Simulation summary

Within PBEsol+D3, SnSiO4 (space group C2, no. 5) is found to have a formation energy from the elements of -2.0 eV/atom.
Within DFT-PBEsol, wurtzite magnesium oxide (space group P6_3mc, no. 186) ((11-20) biaxial strain, ε = +1.5%) is found to have a relative change in the (11-20) interplanar spacing of -1.476 %.
Within PBEsol+D3(BJ), CdZnTe2 (space group P-4m2) (-1.6% uniaxial strain along [001]) is found to have an average volume per atom of 30 A^3/atom.
Within SevenNet-l3i5 (machine-learned potential), CoSbO4 (space group I-4m2, no. 119) ((100) biaxial strain, ε = -0.8%) is found to have an E_strained − E_unstrained of 0.992 meV atom⁻¹ and an average in-plane stress (σ_xx + σ_yy)/2 (tensile > 0) of -1.599 GPa.
RuAl2B6 (space group R-3m, no. 166) was studied in DFT-PBE, where its formation energy from the elements equals 0.0 eV/atom.
Within DFT (LDA), hafnium titanate (HfTiO4) (space group I-4m2, no. 119) ((110) biaxial strain, ε = +1%) is found to have an electron effective mass of 0.74 m_e.
NbMoO5 (space group Amm2, no. 38) was studied in DFT-PBEsol, where its DOS within ~0.2 eV of E_F equals 0.276 states/eV per atom and its near-E_F spin polarization equals 23.86 %.
Mo5Cr2 (space group Fmmm, no. 69) was studied in MACE-MPA-0 (machine-learned potential), where its lowest ω_opt(Γ) (< 0 if imaginary) equals 67.23 cm^-1.
Within DFT-PBE, L10 NiFe (space group P4/mmm) is found to have a C11 of 379.4 GPa, a C12 of 71.60 GPa, a C13 of 159.8 GPa, a C33 of 254.5 GPa, a C44 of 126.8 GPa and a Voigt-Reuss-Hill Poisson ratio ν_VRH of 0.309.
Within DFT-PBE, TiVO4 (space group I-4m2, no. 119) (ε_biax = -3% in the (110) plane, all other strains zero) (remark: doubtful) is found to have an E_strained − E_unstrained of 25.48 meV atom⁻¹.
HfSi5C6 (space group P3m1, no. 156) was studied in GFN1-xTB (tight binding), where its lowest ω_opt(Γ) (< 0 if imaginary) equals 47.46 cm^-1.
Within DFT (LDA), GaBAs2 (space group R3m) (at 12 GPa) is found to have an average volume per atom of 16 A^3/atom.
Within DFT-PBEsol, GeSi3 (space group Pmc2_1, no. 26) (remark: doubtful: the gap is so narrow that the bands may be crossed or inverted) is found to have a computed lowest direct bandgap of 0.295 eV.
ScGaAl2O6 (space group Cm, no. 8) (lattice parameters set to LuGaAl2O6 values) was studied in DFT-PBEsol (remark: doubtful), where its directionally averaged hole effective mass (harmonic mean) equals 3.574 m_e.
HfZr3O8 (space group C222) (-1.5% biaxial strain in the (100) plane) was studied in DFT-PBE (remark: doubtful), where its directionally averaged hole effective mass (harmonic mean) equals 1.920 m_e.
Within DFT-PBE, Ba2ZrTiO6 (space group Amm2, no. 38) is found to have a computed lowest direct bandgap of 3.084 eV.
Within DFT-PBE, Er2Ta3Mn2Co12 (space group R-3m) is found to have a cell parameter a of 8.555 Å and a lattice parameter c of 12.60 Å.
Within HSEsol, Mn4O3S3 (space group R32) is found to have a maximum local spin moment of 4.418 μB.
Within DFT (r2SCAN), Cd3HgZn2Te6 (space group Cm, no. 8) is found to have an average volume per atom of 33 A^3/atom.
ZrHfH2 (space group Pmm2) was studied in DFT-PBE, where its ρ equals 8.825 g/cc, its mean distance to the closest neighbouring atom equals 2.021 Å, its cell parameter a equals 3.209 Å, its b-axis lattice constant equals 3.218 Å, its lattice parameter c equals 14.86 Å and its mean bond length between the Hf site and its 4 nearest neighbours equals 2.011 Å.
Within vdW-DF, T2-Mo5B2Si (remark: doubtful: it includes the strain energy of another functional's geometry) is found to have a formation energy from the elements of -0.3 eV/atom.
In the lab, Sb (alpha (grey), rhombohedral, R-3m) shows a density of 6.68 g/cm³ (298 K). bcc antimony was studied in DFT-PBE, where its ρ equals 7.455 g/cc, its mean distance to the closest neighbouring atom equals 3.278 Å, its cell parameter a equals 3.785 Å and its minimum nearest-neighbour distance for Sb equals 3.278 Å.
As measured, LaSe (Fm-3m) has a volume of 27.82 Å³/atom (diffraction). Within DFT-PBE, NaCl-type lanthanum monoselenide is found to have an average volume per atom of 28 A^3/atom.
Within hybrid DFT (HSE06), InAlAsBi (space group P3m1, no. 156) is found to have a computed electronic band gap of 0.0 eV.
When LaAlGe (I41md) is measured, the volume is 23.23 Å³/atom (diffraction). Within PET-OMat-S (machine-learned potential), lanthanum aluminum germanide (LaAlGe) (space group P-6m2, no. 187) is found to have an average volume per atom of 24 A^3/atom.
Within r2SCAN+rVV10, Lu2Bi2AsCl (space group P3m1, no. 156) is found to have a formation energy from the elements of -0.8 eV/atom.
FePd (space group R-3m) (-2% biaxial strain in the (10-10) plane) was studied in DFT (LDA), where its average volume per atom equals 13 A^3/atom.
Within DFT-PBEsol, Pt3Al (space group I4/mcm, no. 140) is found to have an average volume per atom of 15 A^3/atom.
Within DFT-PBEsol, Cs2GeCl3I3 (space group R3m) (+0.75% uniaxial strain along [0001]) is found to have a cell parameter a of 7.820 Å, a lattice parameter c of 18.75 Å, a ρ of 4.142 g/cc, a mean distance to the closest neighbouring atom of 2.785 Å, a min. Ge–1NN distance of 2.312 Å and a longest Ge bond length in the first coordination shell of 2.312 Å.
Within GFN1-xTB (tight binding), W2ZrS6 (space group P3m1, no. 156) ((0001) biaxial strain, ε = -1%) is found to have a DOS within ~0.2 eV of E_F of 0.138 states/eV per atom, an E_strained − E_unstrained of 2.428 meV atom⁻¹ and an average in-plane stress (σ_xx + σ_yy)/2 (tensile > 0) of -2.205 GPa.
Within DFT-PBE, Pb3C2Ge (space group P3m1, no. 156) ((0001) biaxial strain, ε = +1.5%) is found to have a cell parameter a of 4.045 Å, a lattice parameter c of 10.21 Å, a ρ of 8.239 g/cc, a mean distance to the closest neighbouring atom of 2.404 Å, a min. C–1NN distance of 2.295 Å and a longest C bond length in the first coordination shell of 2.439 Å.
Within AM05, Ti8C5 (space group R-3m) (-2.25% biaxial strain in the (0001) plane) is found to have a DOS within ~0.4 eV of E_F of 0.499 states/eV per atom.